compound & space group & system & theory & remark & result & measured \\
\hline
Nb$_{9}$Ba$_{4}$HO$_{16}$ & P4/nmm, tetragonal & - & r2SCAN meta-GGA & - & surface energy γ of the lowest-energy face in its most stable termination 0.61 J/m²; work function of the most stable termination of the lowest-energy surface 0.85 eV & - \\
Be$_{8}$Cu$_{4}$Pt$_{4}$H & P4mm, tetragonal & spin polarization neglected & r2SCAN meta-GGA & - & volume per atom 10 Å³ per atom & - \\
IrRu$_{7}$B$_{16}$ & Imm2, orthorhombic & - & r2SCAN meta-GGA & - & density 8.23 g/cm³; energy relative to competing phases 8 meV per atom; cohesive energy per atom 6.55 eV per atom; DOS(E$_{F}$) 0.23 per eV per atom & - \\
Mg$_{2}$GeTe$_{4}$ & Fd$\bar{3}$m, cubic & - & HSE06 hybrid DFT & - & calculated energy band gap 0.0 eV & - \\
ZnHg$_{2}$Br$_{2}$Cl$_{2}$ & C2, monoclinic & - & r²SCAN+rVV10 & - & formation energy from the elements -0.8 eV per atom & - \\
MgNi2P2 & I4/mmm & - & a learned potential, on a structure that the potential relaxed and DFT didn't & - & MLIP-relaxed volume (no DFT relaxation) 13.13 Å³ per atom; MLFF formation energy E$_{form}$ of the MLFF-optimised structure without DFT re-optimisation -0.587 eV per atom; MLP-predicted formation energy with respect to competing phases for a structure relaxed by the MLP only, without DFT 31 meV per atom & - \\
Ti$_{4}$Ga$_{2}$O$_{9}$ & C2/c, monoclinic & - & r2SCAN meta-GGA & - & volume per atom 13 Å³ per atom & - \\
CsPaS3 & Pm-3m & - & r²SCAN+rVV10 & - & density 5.23 g/cm³; cohesive energy per atom 5.22 eV per atom & - \\
TiAlLaSrO$_{6}$ & Pmmm, orthorhombic & - & r2SCAN meta-GGA & - & formation energy from the elements -3.5 eV per atom & - \\
Mg3Cu2Be & Fd-3m & (111) surface, slab: large & r2SCAN meta-GGA & - & E$_{ad}$ of Cl using r²SCAN -2.49 eV; *OH adsorption energy ΔE from r2SCAN -2.14 eV; difference in adsorption energy (Cl minus OH) at the r2SCAN level -0.35 eV & - \\
Al$_{2}$BeSiO$_{6}$ & Pna2$_{1}$, orthorhombic & - & r2SCAN meta-GGA & - & shear modulus 169 GPa; E-modulus 413 GPa & - \\
Ca2SeS & P3m1 & - & r²SCAN+rVV10 & - & shear modulus 40 GPa; E-modulus 97 GPa & - \\
GaIn$_{7}$P$_{8}$ & F$\bar{4}$3m, cubic & - & r²SCAN+rVV10 & - & net spin moment 0.0 Bohr magnetons per atom & - \\
(001) Zr$_{2}$Si$_{2}$AsTe surface & P4mm, tetragonal & - & the study of adsorption in HSE06+D4 (starting from r²SCAN's structures) & - & HSE06+D4 adsorption energy of hydrogen -0.56 eV & - \\
LiZn2Be2AlS6 & Pna21 & - & r2SCAN meta-GGA & - & compression modulus 74 GPa & - \\
zinc-blende BP & F-43m & - & HSE06 hybrid DFT & - & calculated minimum direct band gap 4.35 eV; density 3.00 g/cm³; energy relative to competing phases -303 meV per atom & density 2.89 g/cm³ (sphalerite, 300 K, pycnometry); BP (F-43m): smallest direct gap 4.25 eV (film, photo- and electroreflectance) \\
Mg$_{4}$As$_{2}$O & I4/mmm, tetragonal & - & r²SCAN+rVV10 & - & volume per atom 16 Å³ per atom & - \\
(010) ZnMgCuTe$_{3}$ surface & P$\bar{1}$, triclinic & - & r²SCAN+rVV10 & - & surface energy per unit area 0.3 J/m² & - \\
Ca$_{3}$TeSe$_{2}$ & P$\bar{3}$m1, trigonal & - & r²SCAN+rVV10 & - & volume per atom 28 Å³ per atom & - \\
FeSbSe & P21/c & - & HSE06 hybrid DFT & - & calculated energy band gap 1.2 eV & - \\
Ga$_{2}$Zn$_{3}$GeSe$_{4}$S$_{4}$ & P$\bar{4}$, tetragonal & - & r²SCAN+rVV10 & - & shear modulus 30 GPa; E-modulus 75 GPa & - \\
Zn$_{14}$CuTlS$_{16}$ & I$\bar{4}$2m, tetragonal & - & r²SCANh & - & calculated energy band gap 1.7 eV & - \\
PbZn$_{7}$Ge$_{8}$As$_{16}$ & P1, triclinic & - & HSE06 hybrid DFT & - & volume per atom 24 Å³ per atom & - \\
Cu$_{8}$Ba$_{8}$KP$_{8}$ & R3m, rhombohedral & - & r²SCAN+rVV10 & - & density 5.11 g/cm³; energy relative to competing phases 37 meV per atom; cohesive energy per atom 4.03 eV per atom; DOS(E$_{F}$) 0.18 per eV per atom & - \\
IrFeTa$_{2}$GeSb & Pmn2$_{1}$, orthorhombic & - & r²SCAN+rVV10 & - & net spin moment 0.0 Bohr magnetons per atom & - \\
AlMg$_{10}$Si$_{8}$AsP$_{20}$ & I$\bar{4}$, tetragonal & - & r2SCAN meta-GGA & - & compression modulus 76 GPa & - \\
TiNi & Pnma & - & r2SCAN meta-GGA & - & volume per atom 13 Å³ per atom & TiNi (P21/m): volume 13.70 Å³/atom (diffraction) \\
sodium zinc orthosilicate (Na$_{2}$ZnSiO$_{4}$) & Pc, monoclinic & - & HSE06 hybrid DFT & - & calculated energy band gap 5.1 eV & - \\
(11$\bar{2}$3) α-elemental mercury surface & R$\bar{3}$m, rhombohedral & - & r²SCAN+rVV10 & perhaps lowered by a distortion & surface energy per unit area 0.5 J/m² & - \\
Ca3GeO & Pnma & - & r2SCAN meta-GGA & - & net spin moment 0.0 Bohr magnetons per atom & - \\
TcLiO$_{2}$F$_{4}$ & P$\bar{4}$2$_{1}$m, tetragonal & - & r²SCAN+rVV10 & - & formation energy from the elements -2.3 eV per atom & - \\
(101) Hg$_{5}$K$_{16}$Te$_{8}$ surface & P4/mmm, tetragonal & - & r2SCAN meta-GGA & - & ionization potential 3.3 eV & - \\